{"compound": "BaMn2Pb2", "space_group": "I4/mmm", "method": "PET-OMat-S (machine-learned potential)", "atomic volume [Å3/atom]": 28.4}
{"compound": "Pb₂ScTaO₆", "space_group": "Pmm2", "method": "PET-OMat-S (machine-learned potential)", "remark": "without LO-TO splitting", "highest Γ-point phonon frequency [cm-1]": 721, "lab value": "Pb2ScTaO6 (Fm-3m): highest zone-centre phonon 830 cm⁻¹ (Raman scattering)"}
{"compound": "Ca₄NiPd₃Zn₂", "space_group": "C2", "method": "r²SCAN", "Debye characteristic temperature from elastic data [K]": 278.1}
{"compound": "RuZn4Cd2", "space_group": "I4/mmm", "method": "GGA-PBEsol", "density of states N(E) averaged over approximately EF ± 0.2 eV [states/eV per atom]": 0.410, "shear modulus (VRH average) [GPa]": 47.90, "Hill-averaged Young's modulus [GPa]": 125.2, "elastic tensor component C11 [GPa]": 196.8, "elastic tensor component C12 [GPa]": 42.14, "elastic tensor component C13 [GPa]": 87.73}
{"compound": "Bi₄P₃Se", "space_group": "Pm", "method": "LDA", "atomic volume [Å3/atom]": 25.2}
{"compound": "YMn2C2", "space_group": "I4/mmm", "system": "spins ferromagnetic", "method": "PBEsol+SOC", "magnetic moment [μ_B/atom]": 0.22}
{"compound": "Fe₅Al₃", "space_group": "Im3̄m", "method": "PBEsol+SOC", "density of states N(E) averaged over approximately EF ± 0.2 eV [states/eV per atom]": 0.966, "maximum spin magnetic moment on a single atom [μ_B]": 2.129, "maximum absolute m_orb over all atomic sites [μ_B]": 0.045}
{"compound": "Ni₂Al₃", "space_group": "I4/mmm", "system": "uniaxial strain ε = +2.4% along [100]", "method": "PET-OMat-S (machine-learned potential)", "strain energy per atom [meV atom⁻¹]": 0.729, "applied uniaxial stress (σ > 0 for tension) [GPa]": 0.747}
{"compound": "IrSbP", "space_group": "P2₁/c", "system": "+1.6% equibiaxial strain in (001)", "method": "HSE06", "atomic volume [Å3/atom]": 18.8}
{"compound": "In4GaN5", "space_group": "I-4", "method": "GGA-PBEsol", "elastic tensor component C44 [GPa]": 89.74, "ν_VRH": 0.317, "empirical Vickers hardness estimate [GPa]": 9.085, "longitudinal sound velocity vl (polycrystalline) [km/s]": 5.734, "transverse sound velocity vt of the polycrystalline aggregate [km/s]": 2.969, "Debye characteristic temperature from elastic data [K]": 405.1}
{"compound": "SmTi₂AlN", "space_group": "P4/mmm", "method": "GGA-PBEsol", "heat of formation [eV/atom]": -0.76}
{"compound": "ZrAgZn", "space_group": "P6̄2m", "method": "GGA-PBEsol", "remark": "without LO-TO splitting", "highest Γ-point phonon frequency [cm-1]": 213}
{"compound": "TiV₂CN₂", "space_group": "I4/mmm", "method": "LDA", "density of states N(E) averaged over approximately EF ± 0.4 eV [states/eV per atom]": 0.634}
{"compound": "Ru₆In₅Sn", "space_group": "Cmmm", "system": "+2% equibiaxial strain in (001)", "method": "r²SCAN", "first-shell Sn bond distance (max.) [Å]": 2.771, "strain perpendicular to the (001) plane [%]": -1.909}
{"compound": "SrLaAsSe", "space_group": "P2/m", "method": "PET-MAD-S 1.6+D3(BJ) (machine-learned potential)", "relative energy E_rel (reference: R3m ordering) [meV atom⁻¹]": 21.43}
{"compound": "WC-type MoC", "method": "GW (G0W0 from PBE)", "theoretical band gap Eg [eV]": 0.00, "lab value": "MoC (phase not stated): band gap 0 eV (a metal, no gap)"}
{"compound": "In₃S₄", "space_group": "Fd3̄m", "system": "+1% equibiaxial strain in (001)", "method": "TASK", "theoretical band gap Eg [eV]": 0.00}
{"compound": "MoNi₃Ge₂Si₂", "space_group": "Amm2", "method": "GGA-PBEsol", "atomic volume [Å3/atom]": 12.8}
{"compound": "μ-Nb6Co7", "space_group": "R-3m", "system": "+1% uniaxial strain along [0001]", "method": "r²SCAN", "density of states N(E) averaged over approximately EF ± 0.4 eV [states/eV per atom]": 1.095, "spin polarization near the Fermi level [%]": -17.61, "maximum spin magnetic moment on a single atom [μ_B]": 1.728}
{"compound": "Ti₆O", "space_group": "P3̄1c", "system": "-1% equibiaxial strain in (0001)", "method": "GFN1-xTB (tight binding)", "strain energy per atom [meV atom⁻¹]": 2.026, "mean biaxial stress (tension positive) [GPa]": -2.749}
{"compound": "rosiaite-type NiSb₂O₆", "system": "pressure: 3 GPa", "method": "LDA", "maximum spin magnetic moment on a single atom [μ_B]": 1.596, "lab value": "NiSb2O6 (P42/mnm) at ambient pressure: ordered moment 1.6 μB (for Ni, 1.5 K, neutron powder diffraction)"}
{"compound": "NpCu₄Al₈", "space_group": "I4/mmm", "system": "+4.5% equibiaxial strain in (001)", "method": "PBEsol+SOC", "remark": "doubtful", "magnetic moment [μ_B/atom]": 0.00}
{"compound": "CaV₂O₆", "space_group": "P3̄1m", "method": "GGA-PBEsol", "theoretical Eg (direct) [eV]": 1.931}
{"compound": "Ti₂InAl", "space_group": "P4/mmm", "system": "-0.8% equibiaxial strain in (100)", "method": "GGA-PBEsol", "density of states N(E) averaged over approximately EF ± 0.2 eV [states/eV per atom]": 0.846, "⟨vF⟩ [10⁵ m/s]": 3.041, "strain energy per atom [meV atom⁻¹]": 1.619, "mean biaxial stress (tension positive) [GPa]": -1.845}